Simulation summary

CsBiF6 in R-3, (11-20) surface, 8.2 Å film | HSE06@PBE | theoretical smallest valence-to-conduction band gap at the same k-point: 5.188 eV
Al₂PAs in No. 160 | DFT (r2SCAN) | theoretical smallest valence-to-conduction band gap at the same k-point: 2.586 eV
CaCl₂ (calcium chloride), (111) slab, approximately 8 Å thick | HSE06@PBE | theoretical smallest valence-to-conduction band gap at the same k-point: 6.974 eV
KNaSe in Pnma, (100) surface, 8.1 Å film | WC | theoretical smallest valence-to-conduction band gap at the same k-point: 1.768 eV
HgCdSTe(112̄0) slab in No. 156, slab thickness = 8.9 Å | hybrid DFT (HSE06) | theoretical smallest valence-to-conduction band gap at the same k-point: 1.792 eV
wurtzite BP in P63mc, (10-10) surface, 13.8 Å film | HSE06@PBE | theoretical smallest valence-to-conduction band gap at the same k-point: 2.226 eV; vs observed: BP (F-43m): smallest direct gap 4.25 eV (film, photo- and electroreflectance)
Ge2SSe in Cm, (010) surface, 5.8 Å film | DFT (PBEsol) | theoretical smallest valence-to-conduction band gap at the same k-point: 0.753 eV; vs observed: bulk Ge2SSe (alloy, Pnma): smallest direct gap 1.38 eV (polarised absorption and photoreflectance)
Rb₂SnF₆ (rubidium hexafluorostannate) in No. 164, (101̄0) face, slab thickness = 10.7 Å | DFT (PBE) | theoretical smallest valence-to-conduction band gap at the same k-point: 5.415 eV
BiSbSe₃(1 0 0) slab in No. 62, slab thickness = 17.4 Å | WC | theoretical smallest valence-to-conduction band gap at the same k-point: 1.038 eV
SnSi₂(1 0 0) slab in No. 119, H-passivated thin film, t = 4.1 Å | DFT (r2SCAN) | theoretical smallest valence-to-conduction band gap at the same k-point: 1.578 eV
tetragonal hafnium oxide(1 0 0) slab, slab thickness = 10.7 Å | HSE06@PBE | theoretical smallest valence-to-conduction band gap at the same k-point: 5.591 eV; vs observed: bulk HfO2 (phase not stated): smallest direct gap 5.9 eV
ZnSiN₂ (zinc silicon nitride) in No. 160, (112̄0) face, slab thickness = 7.7 Å | GLLB-SC | theoretical smallest valence-to-conduction band gap at the same k-point: 2.758 eV
AlN in F-43m, (110) surface, 7.7 Å film | HSE06@PBE | theoretical smallest valence-to-conduction band gap at the same k-point: 4.041 eV; vs observed: AlN (F-43m): smallest direct gap 5.93 eV (film, spectroscopic ellipsometry)
BiSnSbTe₄ in No. 160, 2D form, 2 layers thick | HSE03 | theoretical smallest valence-to-conduction band gap at the same k-point: 0.608 eV
Hf2SnS6 in C2/m | HSE06@PBE | theoretical smallest valence-to-conduction band gap at the same k-point: 2.262 eV
PbMgO₂ in No. 99 | HSE06@PBE | theoretical smallest valence-to-conduction band gap at the same k-point: 2.661 eV
MoSTe in No. 160, 2D form, 2 layers thick | HSE06@PBE | theoretical smallest valence-to-conduction band gap at the same k-point: 1.087 eV
In₂Al₂BP₅ in No. 8 | HSE06@PBE | theoretical smallest valence-to-conduction band gap at the same k-point: 1.673 eV
Sc2GaAlN4 in P3m1 | HSEsol | theoretical smallest valence-to-conduction band gap at the same k-point: 4.010 eV
AlGa₂Sb₃(1 1 0) slab in No. 20, slab thickness = 5.8 Å | HSE06@PBE | theoretical smallest valence-to-conduction band gap at the same k-point: 0.934 eV
TiSiC2 in P3m1 | RPBE | theoretical smallest valence-to-conduction band gap at the same k-point: 1.093 eV
NbLaBa₂O₆ in No. 12 | HSE06@PBE | theoretical smallest valence-to-conduction band gap at the same k-point: 5.179 eV
SnGeO₄, (001) slab, film thickness ca. 8 Å, Miller indices {101} referred to the underlying tetragonal lattice | hybrid DFT (HSE06) | theoretical smallest valence-to-conduction band gap at the same k-point: 2.538 eV
PtZrS₂Se₂ in No. 6, 2D form, layer count 1 | PBE+D3(BJ) | theoretical smallest valence-to-conduction band gap at the same k-point: 0.881 eV